Crystal  Symmetry  Case  Method  Remark  Theoretical band gap [eV]  experiment
ZrCl4  P2/c  -  PBE+D2  -  3.6  -
sphalerite-type CdSe  -  -  HSE06@PBE  -  1.3  band gap = 1.7 eV (zincblende, 300 K)
orthorhombic GeSiO4(1 0 0)  Cmmm  9.1 Å thick  HSE06@PBE  -  4.5  -
NaMgF3  Pnma  -  DFT-PBEsol  -  6.9  -
orthorhombic Al2KRbF8  Cmmm  -  GW (G0W0 from PBE)  -  11.4  -
FeS2  -  (001) surface slab, about 8 Å thick, with tellurium in place of the outermost sulfur  HSEsol  -  1.3  -
tetragonal WSnO4  I4_1md  -  optB86b-vdW  -  0.0  WSnO4 (β, P213): optical gap = 2.91 eV (powder, microcubes)
tetragonal Zn2MgCdSe4  P-42m  -  DFT-HSE06  -  2.3  -
SnGeSi10  Pm  -  DFT-HSE06  -  0.8  -
φ-AgIn2  I4/mcm  (101) surface, 11.2 Å film  DFT-PBE  -  0.0  bulk AgIn2 (C16, I4/mcm): band gap = 0 eV (a metal, no gap)
corundum-type In2S3(0001)  -  8.8 Å thick  DFT-PBEsol  -  1.7  bulk In2S3 (β, I41/amd): band gap = 2.0 eV
wurtzite InP(10-10)  -  3.6 Å thick  HSE06@PBE  -  2.3  InP (P63mc): band gap = 1.42 eV (nanostructure, 300 K, photoluminescence)
Cd3Se2S  Cmc21  -  DFT-r2SCAN  -  1.3  -
alpha-GeSe  -  nanosheet, 3-layer slab  DFT (LDA)  -  0.9  GeSe (Pnma): band gap = 1.26 eV (nanostructure, 4 layers, diffuse reflectance)
orthorhombic MoWSe4  Pmma  nanosheet, 2-layer slab  optB86b-vdW  -  1.1  Mo0.5W0.5Se2 (monolayer, P63/mmc): optical gap = 1.63 eV (monolayer, 12 K, photoluminescence)
MgO  Fm-3m  (110) surface, 9.0 Å film  DFT-HSE06  -  3.4  bulk MgO (Fm-3m): band gap = 7.7 eV (direct, optical)
monoclinic AlGaInBSb4(0 1 0)  Cm  10.7 Å thick  DFT-PBE  -  0.6  -
cubic CsCl(1 1 0)  Pm-3m  14.0 Å thick  DFT-PBE  -  4.6  bulk CsCl (CsCl type, Pm-3m): band gap = 8.3 eV (mostly low-temperature values)
2H ε-GaSe  -  nanosheet, 1-layer slab  HSE06@PBE  -  2.9  GaSe (monolayer, P-6m2): band gap = 3.5 eV (monolayer, film, scanning tunnelling spectroscopy)
monoclinic PtHfS4  C2/m  -  PBE0  -  1.9  -
cubic Ta3ZrC4  Pm-3m  -  RPBE  -  0.0  -
monoclinic MoZrS4  Cm  -  DFT (LDA)  -  0.0  -
cubic K3CsCl4  Im-3m  -  DFT (LDA)  -  4.9  -
rock-salt LiCl(1 1 0)  -  19.7 Å thick  DFT-PBE  -  5.2  bulk LiCl (NaCl structure, Fm-3m): band gap = 9.4 eV
monoclinic SiO2(0 1 0)  Cc  13.2 Å thick  HSE06@PBE  -  3.5  bulk SiO2 (quartz, P3121): band gap = 9.0 eV (approximate)
tetragonal AlRhRuTi  P4mm  -  DFT-HSE06  -  0.0  -
Pd  Fm-3m  (110) surface, 7.0 Å film  revPBE  -  0.0  bulk Pd (Fm-3m): band gap = 0 eV (a metal, no gap)
chalcopyrite AgInS2  I-42d  (110) surface, 4.1 Å film  HSE06@PBE  -  3.0  bulk AgInS2 (tetragonal chalcopyrite, I-42d): band gap = 1.87 eV
tetragonal Hf4Sr2PbBaO12  I4/mmm  -  DFT-PBE  doubtful  3.5  -
ceria (CeO2)  Fm-3m  -  HSE03  -  3.2  band gap = 3.2 eV (fluorite, single crystal, UV-visible absorption)
orthorhombic SnGeO4  Cmmm  -  DFT-PBE  -  0.6  -
monoclinic MoSeS  C2/m  nanosheet, 2-layer slab  HSE06@PBE  -  1.8  MoSeS (P3m1): optical gap = 1.78 eV (film, 1 layer, 0 K, photoluminescence of the neutral exciton)